Computed values

alpha-Hf, +3% shear strain between [0001] and [11-20] by PET-OMAD-S (machine-learned potential) => energy relative to the unstrained cell 2.365 meV/atom, shear stress 1.042 GPa
tetragonal HfH2, -1.6% biaxial strain in the (001) plane by DFT (LDA) => density of states within about 0.2 eV of the Fermi level 0.203 states/eV per atom, mean Fermi velocity 4.373 10⁵ m/s, Drude plasma energy (mean over directions) 4.047 eV, Drude plasma energy (in the basal plane) 4.009 eV, Drude plasma energy (along c) 4.124 eV, resistivity times mean free path, ρλ (mean over directions) 17.00 10⁻¹⁶ Ω m²
HfVNbN3 (space group I4mm) by DFT-PBEsol => lowest optical phonon at the zone centre (negative if imaginary) 100.9 cm⁻¹
ordered Ga0.5Al0.5Sb (space group P-4m2), at 2 GPa by DFT-PBEsol => change in volume -3.415 %
AlB3N4 (space group P-43m), +3.38% shear strain between [110] and [001] by DFT-PBEsol => bulk modulus 314 GPa
rhombohedral GeTe, -2% biaxial strain in the (0001) plane by DFT-r2SCAN => volume 27.5 Å³ per atom [experimental value: unstrained GeTe (Fm-3m): volume = 27.16 Å³/atom (diffraction)]
cubic perovskite LiBaF3, +3% uniaxial strain along [001] by DFT-PBEsol => density 5.321 g/cm³, mean distance to the nearest neighbour 2.141 Å, shortest distance from F to its first shell of neighbours 1.963 Å, longest distance from F to its first shell of neighbours 2.037 Å, mean transverse strain -0.717 % [experimental value: unstrained LiBaF3 (Pm-3m): density = 5.24 g/cm³ (single crystal)]
cristobalite-type BPO4 (space group I-4) by mBJ => computed band gap 10.20 eV
rock-salt MgSe (space group Fm-3m) by DFT-PBEsol (remark: without LO-TO splitting) => top optical phonon 191 cm⁻¹
A15 V3Au by DFT-PBE => density of states within about 0.2 eV of the Fermi level 1.786 states/eV per atom
rock-salt AgBr (space group Fm-3m), at 2 GPa by PET-OMAD-S (machine-learned potential) => bulk modulus 60 GPa [experimental value: AgBr (rock salt, Fm-3m) at ambient pressure: bulk modulus = 40.6 GPa (single crystal, from stiffness constants)]
rock-salt ZnO (space group Fm-3m) by DFT-PBEsol => lattice constant a 4.274 Å, density 6.922 g/cm³, mean distance to the nearest neighbour 2.137 Å, mean distance from Zn to its 6 nearest neighbours 2.137 Å [experimental value: a = 4.275 Å (rocksalt, high-pressure phase, zero-pressure cell, X-ray diffraction), density = 6.91 g/cm³ (rock salt)]
Pt2Ga3 (space group P-3m1), -0.75% biaxial strain in the (0001) plane by PET-MAD-S 1.6 (machine-learned potential) => energy relative to the unstrained cell 0.814 meV/atom, mean in-plane stress, positive in tension -1.086 GPa
LiLuO2 (space group I4_1/amd) by HSE06@PBE => computed smallest direct gap 6.281 eV
hcp Cd (space group P63/mmc), at 1 GPa by DFT-r2SCAN => change in volume -1.925 %
CaMg2Bi2 (space group P-3m1) by PET-MAD-S 1.6 (machine-learned potential) => energy of formation -0.71 eV per atom